crystal & space group & case & method & remark & result & observed \\
\hline
C6 Ca1 Mg3 & Pm & - & r2SCAN & - & formation energy -0.1 eV/atom & - \\
Au3 Ga2 & P-3m1 & - & HISS+SOC & - & volume 18 Å³/atom & - \\
Mn1 Ni5 P1 & P4/mmm & - & PBEsol & - & magnetic moment 0.6 μB/atom & - \\
C2 Cu1 K1 & P4/mmm & - & rev-vdW-DF2 & - & electron effective mass 0.54 m_e & - \\
As2 Ba2 Cd2 O1 & I4/mmm & - & MACE-MPA-0 (machine-learned potential) & - & volume 26 Å³/atom & - \\
Ga3 In1 Se2 Y4 & Pm & - & r2SCAN & - & volume 23 Å³/atom & - \\
HfZn3 & P4/mmm & - & PBEsol & without LO-TO splitting & highest zone-center phonon 195 cm-1 & - \\
Al2 Cu1 Ni1 Pt2 Ti2 & P-4m2 & P = 2.5 GPa & r2SCAN & - & density of states within about 0.2 eV of the Fermi level 0.591 states/eV per atom & - \\
Ag2 Ba1 Sn2 & Fmmm & - & r²SCAN+SOC & - & volume 27 Å³/atom & Ag2 Ba1 Sn2 (I4/mmm): volume 26.26 Å³/atom (diffraction) \\
Fe2 P2 Y1 & I4/mmm & fixed YRu2P2 cell & HSE06 & - & lowest optical phonon at the zone centre (negative if imaginary) 121.0 cm⁻¹ & - \\
Cu3 Mg1 Ti2 & P4/mmm & - & PBEsol & - & volume 14 Å³/atom & - \\
Al1 N1 Y3 & Pm-3m & - & HISS & - & density of states within about 0.4 eV of the Fermi level 0.340 states/eV per atom; highest zone-centre vibration of the computed cell 441.9 cm⁻¹ & - \\
face-centered cubic zirconium & - & - & PBEsol & - & bulk modulus 97 GPa & Zr (hcp, P63/mmc): bulk modulus 89.8 GPa (polycrystal, 298 K) \\
C2F4S2 & P21/c & - & HSE06+D3(BJ) & doubtful: it relaxed to a cell whose proportions differ from the given one's by over 8%; without LO-TO splitting & highest zone-center phonon 1181 cm-1 & - \\
kotulskite (PdTe) & P63/mmc & +1.2% biaxial strain in the (10-10) plane & r2SCAN & - & lowest optical phonon at the zone centre (negative if imaginary) 70.34 cm⁻¹; electron-phonon coupling constant λ 0.800; electrons' mean free path at 300 K 4.357 nm & unstrained PdTe (P63/mmc): electron–phonon coupling constant 0.7 (polycrystal, by McMillan's formula, McMillan formula from Tc and a Debye temperature of 200 K) \\
MgV4InN2 & P-6m2 & - & r2SCAN & - & resistivity from phonons at 300 K (in the basal plane) 36.92 μΩ cm; resistivity from phonons at 300 K (along c) 63.89 μΩ cm; electron-phonon coupling constant λ 0.516; electrons' mean free path at 300 K 2.895 nm & - \\